DFT results

crystal  symmetry  system  expt.  theory  remark  result
Mo2SeS3  -  2D form  -  rSCAN  doubtful: it includes the strain energy of another functional's geometry  mixing energy relative to isostructural MoS2 and MoSe2 sheets 2.119 meV atom⁻¹
hcp Hf(10-10) surface  -  thickness t = 13.7 Å  -  r²SCAN  -  DOS near E_F (about ±0.2 eV) 1.104 states/eV per atom
trigonal Mo2SSe2Te  P3m1, no. 156  Te_i^0 center, 24 atoms per supercell, pure elements as reference  -  GGA-PBE  doubtful: it includes the strain energy of another functional's geometry  E_form 4.87 eV
hexagonal NbCu(11-20) surface  P6_3/mmc, no. 194  thickness t = 8.0 Å  -  GGA-PBE  doubtful: it includes the strain energy of another functional's geometry  surface energy σ 1.04 J/m2
HfZrSe3Te  Pm  sheet, 3 layers  -  r2SCAN+rVV10  -  workfunction 5.09 eV
TiWRh2  P4/mmm  (110) surface, 3.9 Å film  -  GGA-PBEsol  -  surface energy σ 2.60 J/m2
quartz (SiO2)  P3_121, no. 152  -  volume = 12.56 Å³/atom (298 K, diffraction)  MACE-MPA-0 (machine-learned potential)  -  average volume per atom 13.4 Å3/atom
orthorhombic HfMoSi(001) surface  Pnma, no. 62  thickness t = 8.2 Å  -  GGA-PBE  -  mean nearest-neighbour distance 2.582 Å; film thickness (nucleus to nucleus) 6.516 Å; minimum distance between any two atoms 2.496 Å
cubic AlSb(110) surface  F-43m, no. 216  thickness t = 6.6 Å  electron affinity = 3.65 eV (single crystal, (110) face, photoelectric threshold minus gap)  r²SCAN  -  electron affinity (EA) 4.91 eV
MgCd2PAs  P3m1  (11-20) surface, 4.2 Å film  -  revPBE  -  electron affinity (EA) 3.76 eV
cubic PtInGa  F-43m, no. 216  -  -  GGA-PBE  -  DOS near E_F (about ±0.2 eV) 0.418 states/eV per atom; average band velocity magnitude at E_F 9.977 10⁵ m/s; Hill shear modulus 21.41 GPa; isotropic Young's modulus in the Voigt–Reuss–Hill (VRH) scheme 59.76 GPa; elastic tensor component C11 122.3 GPa; elastic tensor component C12 81.67 GPa
InAs  -  (110) slab, with a thickness of about 13 Å  -  GGA-PBE  -  lattice constant a 4.376 Å; b 6.188 Å; mean nearest-neighbour distance 2.663 Å; thickness between the outermost atoms 11.47 Å
epsilon-Au3In  -  -  volume = 17.98 Å³/atom (diffraction)  SevenNet-l3i5 (machine-learned potential)  -  average volume per atom 19.1 Å3/atom
trigonal SnSi5C6  P3m1, no. 156  -  -  GGA-PBE  -  K_0 191 GPa
rhombohedral CsLaNF  R3m, no. 160  -  -  GGA-PBE  -  lattice constant a 3.855 Å; c-axis lattice parameter 21.51 Å; density 5.486 g cm⁻³; mean nearest-neighbour distance 2.678 Å; minimum distance between any two atoms 2.407 Å
trigonal InGaAsSb  P3m1, no. 156  Si_As center, site fraction 1/9  -  DFT-LDA  -  lattice constant a 4.218 Å; c-axis lattice parameter 7.136 Å; average of the 4 shortest interatomic distances from the doping site 2.468 Å; atomic volume change ΔΩ/Ω_0 -0.944 %
tetragonal Cd2SSe(110) surface  P4/mmm, no. 123  thickness t = 8.3 Å  -  GGA-PBEsol  -  mean nearest-neighbour distance 2.696 Å; film thickness (nucleus to nucleus) 5.800 Å; minimum distance between any two atoms 2.592 Å
orthorhombic Mg6SiSnGe  Imm2, no. 44  -  -  GGA-PBEsol  -  Hill shear modulus 38.99 GPa; isotropic Young's modulus in the Voigt–Reuss–Hill (VRH) scheme 93.14 GPa; highest Γ-point phonon frequency of the simulation cell 298.0 1/cm; alloy formation enthalpy from the Immm parent compounds Mg6SiGe2 and Mg6SiSn2 6.252 meV atom⁻¹; Poisson's ratio from the Hill-averaged bulk and shear moduli 0.194; isotropic aggregate V_P 5.876 km/s
monoclinic Zn2SiGeN4  Pc, no. 7  -  -  PET-MAD-S 1.6 (machine-learned potential)  -  average volume per atom 10.8 Å3/atom
trigonal HfZrSnSe6  P312, no. 149  2D form, layer count 1  -  r2SCAN+rVV10+SOC  doubtful: it includes the strain energy of another functional's geometry  formation energy -1.05 eV atom⁻¹
rhombohedral In2O3(0001) surface  -  thickness t = 4.8 Å  -  GGA-PBE  doubtful: it includes the strain energy of another functional's geometry  surface energy σ 1.11 J/m2
triclinic Bi2Sb4Se2Te7  P1, no. 1  V_Te^0 center (site 2 of 7), 30 atoms/cell  -  PBE0  -  theoretical widest DOS gap near the Fermi level E_F 1.212 eV; theoretical HOMO-LUMO energy gap ΔE_HL 1.212 eV
cubic ZnSe(110) surface  -  thickness t = 13.9 Å  ionisation energy = 6.82 eV ((110) face, photothreshold)  GGA-PBE  -  ionisation energy 5.63 eV
hydrophilite (CaCl2)  -  Br_Cl center, site fraction 1/16  undoped CaCl2 (Pnnm): band gap = 10.5 eV (single crystal, XPS and quantum yield)  r²SCAN  -  theoretical widest DOS gap near the Fermi level E_F 5.750 eV; theoretical HOMO-LUMO energy gap ΔE_HL 5.750 eV